{"formula": "SiC", "sg": "P3m1, trigonal", "xc": "DFT-PBE", "ΔEf [eV/atom]": -0.27, "experimental value": "SiC (β, cubic, F-43m): formation enthalpy -65.3 kJ/mol (298 K)"}
{"formula": "sodium yttrium lutetium sulfide (Na3YLu2S6)", "sg": "C2/m, monoclinic", "xc": "DFT-PBEsol", "cell volume per atom [Å3/atom]": 21.5}
{"formula": "hcp Sc", "sg": "P6_3/mmc, hexagonal", "xc": "DFT-PBEsol", "cell volume per atom [Å3/atom]": 23.6, "experimental value": "volume 24.97 Å³/atom (diffraction)"}
{"formula": "beryllium telluride (BeTe)", "sg": "F-43m, cubic", "case": "under 4 GPa", "xc": "PET-OMAD-S (machine-learned potential)", "polycrystalline longitudinal elastic wave velocity vl [km s⁻¹]": 4.859, "transverse elastic wave velocity in the polycrystal [km s⁻¹]": 2.736, "Debye temperature from elastic wave velocities [K]": 329.3}
{"formula": "In4P3As", "sg": "I-42m", "xc": "HSEsol", "calculated minimum direct band gap [eV]": 1.073}
{"formula": "ilmenite-type MgGeO3", "sg": "R-3, rhombohedral", "case": "under 8 GPa", "xc": "DFT-PBEsol", "effective mass of electrons [m_e]": 0.35}
{"formula": "zircon LuVO4", "case": "under 9 GPa", "xc": "DFT-PBEsol", "remark": "without LO-TO splitting", "maximum zone-center phonon frequency (no LO-TO splitting) [cm-1]": 954, "experimental value": "LuVO4 (I41/amd) at ambient pressure: highest zone-centre phonon 900 cm⁻¹ (single crystal, polarized micro-Raman spectroscopy)"}
{"formula": "antifluorite Na2Se", "sg": "Fm-3m, cubic", "case": "under 2 GPa", "xc": "GW (G0W0@PBE)", "calculated minimum direct band gap [eV]": 3.896}
{"formula": "tetragonal SiS2", "sg": "I-42d, tetragonal", "xc": "AM05", "effective mass of electrons [m_e]": 0.50}
{"formula": "2H-ScCuO2", "sg": "P6_3/mmc, hexagonal", "xc": "PET-MAD-S 1.6 (machine-learned potential)", "cell volume per atom [Å3/atom]": 12.7, "experimental value": "volume 12.79 Å³/atom (300 K, diffraction)"}
{"formula": "tantalum tungsten nitride (TaWN2)", "sg": "P-6m2, hexagonal", "xc": "DFT-PBEsol", "ρ [g/cm3]": 15.78, "⟨dNN⟩ [Å]": 2.191, "length of lattice vector a [Å]": 2.886, "c-axis length [Å]": 5.729, "W-site bond length averaged over the 6 nearest neighbours [Å]": 2.185}
{"formula": "hafnium vanadium nitride (HfVN2)", "sg": "R3m, rhombohedral", "xc": "DFT-PBEsol", "cell volume per atom [Å3/atom]": 12.5}
{"formula": "InGa3As4", "sg": "I-42m", "xc": "DFT-r2SCAN", "length of lattice vector a [Å]": 5.782, "c-axis length [Å]": 11.54, "ρ [g/cm3]": 5.370, "⟨dNN⟩ [Å]": 2.478}
{"formula": "ordered In0.25Sc0.25Al0.5N", "sg": "R-3m, rhombohedral", "xc": "DFT-PBEsol", "total (electronic + ionic) dielectric constant": 28.9}
{"formula": "palladium telluride (PdTe2)", "sg": "P-3m1, trigonal", "case": "+1.6% isotropic strain within the (0001) plane", "xc": "DFT-r2SCAN", "remark": "without LO-TO splitting", "maximum zone-center phonon frequency (no LO-TO splitting) [cm-1]": 171}
{"formula": "SrSi2", "sg": "P-3m1", "xc": "DFT-r2SCAN", "Debye temperature from elastic wave velocities [K]": 389.9, "experimental value": "SrSi2 (P4332): Debye temperature 380 K (polycrystal, from elastic constants, quoted from Hashimoto et al.)"}
{"formula": "wurtzite AlSb", "sg": "P6_3mc, hexagonal", "xc": "DFT-PBEsol", "mh* (harmonic average over directions) [m_e]": 0.210, "isotropic shear modulus μ (Hill approximation) [GPa]": 28.51, "VRH Young's modulus [GPa]": 72.71, "C11 [GPa]": 95.94, "C12 [GPa]": 37.13, "experimental value": "AlSb (F-43m): shear modulus 32.5 GPa (isotropic average), Young's modulus 83 GPa (polycrystal, 298 K); AlSb (zincblende, F-43m): hole mass 0.4 m_e (300 K)"}
{"formula": "AlB2N2P", "sg": "P3m1, trigonal", "case": "-3% isotropic strain within the (0001) plane", "xc": "MACE-MPA-0 (machine-learned potential)", "cell volume per atom [Å3/atom]": 9.2}
{"formula": "beryllium zinc sulfide (BeZnS2)", "sg": "P-4m2, tetragonal", "case": "-3.6% uniaxial strain parallel to [001]", "xc": "PBEsol on HSE06 bands + spin-orbit coupling", "remark": "doubtful", "μn (directional avg., T = 300 K) [cm² V⁻¹ s⁻¹]": 100.4, "electron mobility parallel to the applied stress at room temperature [cm² V⁻¹ s⁻¹]": 47.60, "mean electron mobility transverse to the applied stress at room temperature [cm² V⁻¹ s⁻¹]": 126.9, "Tr(μh)/3 at room temperature [cm² V⁻¹ s⁻¹]": 86.69, "longitudinal hole mobility μh (along the stress, T = 300 K) [cm² V⁻¹ s⁻¹]": 87.61, "μp (⊥ stress, avg., 300 K) [cm² V⁻¹ s⁻¹]": 86.23}
{"formula": "silver sulfide (Ag2S)", "sg": "Pn-3m, cubic", "xc": "DFT-PBEsol", "C11 [GPa]": 53.61, "C12 [GPa]": 53.98, "C44 [GPa]": -1.58}
{"formula": "B2 CdAg", "xc": "DFT-PBE", "calculated band-gap energy [eV]": 0.00, "experimental value": "band gap 0 eV (metallic, no gap)"}
{"formula": "ordered AlAs0.5Sb0.5", "sg": "P-4m2, tetragonal", "xc": "DFT-r2SCAN", "mh* (harmonic average over directions) [m_e]": 0.224}
{"formula": "wurtzite CdSe", "sg": "P6_3mc, hexagonal", "xc": "revTPSS", "cell volume per atom [Å3/atom]": 29.1, "experimental value": "volume 28.05 Å³/atom (diffraction)"}
{"formula": "B2 IrAl", "sg": "Pm-3m", "xc": "DFT-PBEsol", "cell volume per atom [Å3/atom]": 13.4}
{"formula": "α′-Ag3In", "sg": "Pm-3m, cubic", "case": "under 5 GPa", "xc": "DFT (LDA)", "calculated band-gap energy [eV]": 0.00}
{"formula": "La-Al compound LaAl6", "sg": "Pm-3m, cubic", "xc": "MS2", "cell volume per atom [Å3/atom]": 31.3}
{"formula": "Li-Rh-Al compound LiRhAl2", "sg": "Fm-3m, cubic", "xc": "rSCAN", "calculated band-gap energy [eV]": 0.00}
{"formula": "Al", "sg": "Fm-3m", "case": "at 12 GPa", "xc": "DFT-PBEsol", "electron-phonon mass enhancement parameter λ": 0.288, "300 K electron mean free path [nm]": 35.62, "experimental value": "Al (fcc, Fm-3m) at ambient pressure: electron–phonon coupling constant 0.381 (tunnelling spectroscopy)"}
{"formula": "c-BN", "case": "+1.2% uniaxial strain parallel to [001]", "xc": "DFT-PBEsol", "bulk modulus B0 [GPa]": 375, "experimental value": "unstrained BN (cubic, F-43m): bulk modulus 369 GPa"}
{"formula": "cubic Li2S", "case": "under 3 GPa", "xc": "MS2", "cell volume per atom [Å3/atom]": 14.4, "experimental value": "Li2S (Fm-3m) at ambient pressure: volume 15.62 Å³/atom (diffraction)"}
{"formula": "sodium zinc fluoride (NaZnF3)", "sg": "Pm-3m, cubic", "xc": "HSE06@PBE", "calculated band-gap energy [eV]": 5.71}
{"formula": "titanium nitride (TiN)", "case": "under 6 GPa", "xc": "DFT-PBEsol", "length of lattice vector a [Å]": 4.177, "ρ [g/cm3]": 5.639, "⟨dNN⟩ [Å]": 2.089, "minimum distance from N to its nearest neighbors [Å]": 2.089, "maximum first-shell N–neighbour separation r_max [Å]": 2.089, "relative change in volume ΔV/V0 [%]": -1.901, "experimental value": "TiN (face-centred cubic, Fm-3m) at ambient pressure: density 5.4 g/cm³ (298 K); TiN (fcc metal lattice, Fm-3m) at ambient pressure: a = 4.239 Å (298 K)"}